IrCu4Ag (P3m1) (+3% uniaxial deformation along [11-20]) was studied in HSE06, where its E_strain equals 6.337 meV atom⁻¹ and its uniaxial stress (+ tensile, − compressive) equals 5.070 GPa.

Within PBEsol, Mn3Pd7 (C2/m) (FM ordering) is found to have an E_form of -0.19 eV/atom.

MoReIrGe (F-43m) was studied in PET-OMat-S (machine-learned potential), where its Hill shear modulus equals 13.60 GPa, its VRH Young's modulus equals 40.05 GPa, its elastic tensor component C11 equals 250.6 GPa, its elastic tensor component C12 equals 238.2 GPa, its elastic tensor component C44 equals 22.86 GPa and its Poisson's ratio from the Hill-averaged bulk and shear moduli equals 0.472.

InAlSb2 (R3m) (+2% biaxial strain in the (0001) plane) was studied in PET-OMAD-S (machine-learned potential), where its volume equals 32.7 Å³/atom.

Ba4AsTe3 (Pm-3m) was studied in PET-MAD-S 1.6 (machine-learned potential), where its E_form equals -1.84 eV/atom.

Within evGW0@r²SCAN, Mg5OSe4 (Immm) is found to have a computed lowest direct bandgap of 3.030 eV.

Within mBEEF, Al3BNP3 (Cm) is found to have a hole effective mass (harmonic mean over directions) of 0.378 m_0 and a 50th-percentile optical transition energy of 5.545 eV.

Within LDA, C12H4F4I2O2 (P-1) (remark: doubtful: the cell isn't fully relaxed) is found to have a volume of 12.6 Å³/atom. Experiment gives it a volume of 14.75 Å³/atom (296 K, diffraction).

Within PET-MAD-S 1.6 (machine-learned potential), PtAu3Cu2Al10 (Amm2) (remark: without LO-TO splitting) is found to have a top zone-centre optical mode of 398 cm⁻¹.

ScNiZnAl (F-43m) was studied in MACE-MPA-0 (machine-learned potential), where its Hill shear modulus equals 42.58 GPa, its VRH Young's modulus equals 112.6 GPa, its elastic tensor component C11 equals 143.6 GPa, its elastic tensor component C12 equals 86.51 GPa, its elastic tensor component C44 equals 55.65 GPa and its Poisson's ratio from the Hill-averaged bulk and shear moduli equals 0.322.

Ru3Co2 (I4/mmm) (+2.4% uniaxial deformation along [001]) was studied in r²SCAN-L, where its density of electronic states g(E) within roughly 0.2 eV on either side of the Fermi level equals 1.321 states/eV per atom, its spin polarisation of the electronic states near the Fermi level equals -7.55 % and its maximum atom-resolved spin moment equals 1.494 Bohr magnetons.

MgIr2Pb2 (Pmmn) was studied in r²SCAN, where its calculated density equals 13.41 g/cm3, its average distance from each atom to its closest neighbor equals 2.771 Å, its unit-cell parameter a equals 4.453 Å, its lattice parameter b equals 4.548 Å, its cell length c equals 10.06 Å and its Pb-site bond distance averaged over the first neighbor shell equals 2.978 Å.

Within r²SCAN, CoAg6 (R-3m) is found to have a density of electronic states g(E) within roughly 0.2 eV on either side of the Fermi level of 0.378 states/eV per atom, a spin polarisation of the electronic states near the Fermi level of -34.54 % and a maximum atom-resolved spin moment of 2.036 Bohr magnetons.

Within vdW-DF-cx, Cs4HgP2 (R-3m) is found to have an electron effective mass of 0.33 m_0.

Sr2MgI6 (C2/m) was studied in LDA, where its computed lowest direct bandgap equals 2.992 eV.

Within PET-OMat-S (machine-learned potential), WRu8 (I4/mmm) is found to have a Hill shear modulus of 150.2 GPa, a VRH Young's modulus of 383.7 GPa, an elastic tensor component C11 of 528.9 GPa, an elastic tensor component C12 of 108.7 GPa, an elastic tensor component C13 of 227.1 GPa and an elastic tensor component C33 of 406.3 GPa.

TaW7 (P4/mmm) (-1% biaxial strain parallel to (100)) was studied in r²SCAN, where its cell length c equals 6.310 Å, its calculated density equals 19.06 g/cm3, its average distance from each atom to its closest neighbor equals 2.728 Å, its minimum first-shell distance around Ta equals 2.740 Å, its longest Ta bond length in the first coordination shell equals 2.773 Å and its (100) out-of-plane strain equals 0.849 %.

Within PET-OMat-S (machine-learned potential), Ba4Sn2As5 (P2/m) is found to have a lowest zone-center optical phonon frequency (negative if imaginary) of -33.19 cm⁻¹.

Within PBEsol, CmSe2 (P4/nmm) is found to have a magnetic moment per atom of 2.30 Bohr magnetons per atom.

Within PET-MAD-S 1.6 (machine-learned potential), SnHg2STe2 (P3m1) is found to have an elastic tensor component C44 of 11.71 GPa, a Poisson's ratio from the Hill-averaged bulk and shear moduli of 0.365, a v_L (polycrystal) of 2.526 km/s, a shear sound speed (polycrystalline) of 1.166 km/s and an elastic-constant Debye temperature T_D of 121.7 K.

carbon dioxide (Fm-3m) (at a pressure of 6 GPa) was studied in HSE06, where its computed bandgap equals 0.00 eV.

Within PBEsol, Ti3GaC (Pm-3m) (-1.5% biaxial strain parallel to (001)) is found to have a volume of 13.6 Å³/atom.

Within PBEsol, TaMoCo3Ni3 (Amm2) (remark: without LO-TO splitting) is found to have a top zone-centre optical mode of 294 cm⁻¹.

zinc-blende SiGe (-1.2% uniaxial deformation along [001]) was studied in PBEsol (remark: doubtful: the gap is so narrow that the bands may be inverted), where its hole effective mass (harmonic mean over directions) equals 0.159 m_0.

Within revTPSS, Cu2GaAlO4 (P-3m1) (-0.8% biaxial strain in the (0001) plane) is found to have a volume of 10.4 Å³/atom.

Within LDA, KTaN2 (Fd-3m) is found to have an E_form of -1.24 eV/atom.

NiCu2Sn4 (C2/m) was studied in PET-OMat-S (machine-learned potential), where its lowest zone-center optical phonon frequency (negative if imaginary) equals 50.69 cm⁻¹.

Cu2NiSn (P4/mmm) (-1.5% uniaxial deformation along [110]) was studied in rMS-RPBEl, where its density of electronic states g(E) within roughly 0.2 eV on either side of the Fermi level equals 0.426 states/eV per atom, its Fermi velocity averaged over the Fermi surface equals 7.273 10⁵ m/s, its E_strain equals 2.045 meV atom⁻¹ and its uniaxial stress (+ tensile, − compressive) equals -3.020 GPa.

Ca2ScSbO6 (P4/mmm) was studied in r²SCAN, where its volume equals 12.8 Å³/atom.

Cs2AgCuTe2 (P-6m2) was studied in AM05, where its electron effective mass equals 0.10 m_0.

GaSiO3 (P-31m) was studied in MACE-MPA-0 (machine-learned potential) (remark: without LO-TO splitting), where its top zone-centre optical mode equals 762 cm⁻¹.

Within SevenNet-0 (machine-learned potential), La5As4Bi (I4/mmm) (-2% uniaxial deformation along [110]) is found to have an E_strain of 4.743 meV atom⁻¹ and a uniaxial stress (+ tensile, − compressive) of -2.525 GPa.